HSE06 predicts that cubic double perovskite Sr2MnTeO6 (remark: not the ground state) has a net moment of 0.5 μB/atom.
PET-OMat-S (machine-learned potential) predicts that ordered Ti2CoAl1.5Ga1.5 (space group I4/mmm, no. 139) has a shear modulus (Hill average) of 73.13 GPa, a Young's modulus (Hill average) of 183.9 GPa, a highest zone-centre vibration of the computed cell of 339.0 cm⁻¹, an energy of mixing from Ti2CoAl3 and Ti2CoGa3 in the P4/mmm structure of -1.744 meV/atom, a Poisson's ratio (Hill average) of 0.258 and a longitudinal speed of sound in a polycrystal of 6.275 km/s.
PET-MAD-S 1.6 (machine-learned potential) predicts that CdMg4S2Se3 (space group Imm2) has an energy of formation of -1.4 eV/atom.
BEEF-vdW predicts that Al2 Ca1 Pt1 (space group R3m, no. 160) (in the unit cell of BaPtAl2) has a density of states within about 0.2 eV of the Fermi level of 0.500 states/eV per atom and a mean Fermi velocity of 6.234 10⁵ m/s.
HSE06 gives Au1 F6 Y1 (space group R-3, no. 148) a calculated band gap of 0.0 eV.
As measured, Hg3Te2Cl2 (I213) has a band gap of 2.63 eV (295 K, absorption edge). vdW-DF-cx gives Hg3Te2Cl2 (space group I213) a calculated band gap of 1.7 eV.
rVV10 gives Br1 Cl3 I8 (space group P1, no. 1) (-0.75% isotropic strain within the (100) plane) (remark: without LO-TO splitting) a top optical phonon of 286 cm-1.
HSE06 predicts that Cd1 In6 Y3 Zn2 (space group C2/m, no. 12) has a volume of 23 Å³/atom.
r²SCAN+rVV10 predicts that Al2 Pd4 Sc1 Ti1 (space group P4/mmm, no. 123) has an energy of formation of -0.9 eV/atom.
r²SCAN gives Cl2 H1 K3 (space group P-3m1, no. 164) (uniaxial [11-20] strain of +1.5%, laterally clamped) a mean distance to the nearest neighbour of 3.029 Å, a shortest distance from Cl to its first shell of neighbours of 3.122 Å and a longest distance from Cl to its first shell of neighbours of 3.134 Å.
r²SCAN predicts that Al5 Rh1 Ru4 (space group P4/mmm, no. 123) has an energy of formation of -0.8 eV/atom.
r²SCAN+SOC gives ordered LiBa0.5Ca0.5Sb (space group P-3m1, no. 164) a mean electron mass of 0.40 m_e.
r²SCAN predicts that AlB2-type ZrB2 (space group P6/mmm, no. 191) (+4.5% shear deformation between [11-20] and [1-100]) (remark: without LO-TO splitting) has a top optical phonon of 833 cm-1.
MS-B86bl gives VInO2 (space group R-3m) a volume of 13 Å³/atom.
r²SCAN predicts that Cd1 Hg1 Mg1 Se1 Te2 (space group P1, no. 1) has a calculated band gap of 1.0 eV.
r²SCAN gives Ag1 Al2 Au1 O4 (space group P-6m2, no. 187) (superlattice with a 1 + 1 repeat) a volume of 11 Å³/atom.
r²SCAN predicts that ordered InGa0.5Al0.5Sb0.5As2.5 (space group Cm, no. 8) (uniaxial [001] strain of +3%) has a longest distance from Al to its first shell of neighbours of 2.519 Å and a mean transverse strain of -1.085 %.
GGA-PBEsol predicts that Sb2 Se1 Y3 (space group P-3m1, no. 164) has an elastic constant C33 of 106.2 GPa, an elastic constant C44 of 62.03 GPa, a Drude plasma energy (mean over directions) of 3.576 eV, a Drude plasma energy (in the basal plane) of 3.869 eV, a Drude plasma energy (along c) of 2.902 eV and a resistivity times mean free path, ρλ (mean over directions) of 26.55 10⁻¹⁶ Ω m².
r²SCAN predicts that MgAl2Se4 (space group I-42m) (remark: doubtful) has a hole mass (harmonic mean over directions) of 1.053 m_e.
BEEF-vdW predicts that Lu1 Nb1 Se4 (space group P2/c, no. 13) has a hole mass (harmonic mean over directions) of 0.305 m_e.
optB88-vdW gives Ag5 Sr1 (space group P6/mmm, no. 191) (+3% isotropic strain within the (11-20) plane) (remark: doubtful) an energy relative to the unstrained cell of 11.50 meV/atom.
HSE06+D3(BJ) gives Au4 H4 S3 Se1 (space group Cm, no. 8) a volume of 18 Å³/atom.
DD-r²SCANH predicts that K1 O6 Sc1 Ti2 (space group Imm2, no. 44) (in the unit cell of KScHf2O6) has a calculated smallest direct gap of 4.175 eV.
LDA predicts that Al2 Ga1 Zr1 (space group I4/mmm, no. 139) (20 GPa) has a density of states within about 0.2 eV of the Fermi level of 0.286 states/eV per atom and a mean Fermi velocity of 6.810 10⁵ m/s.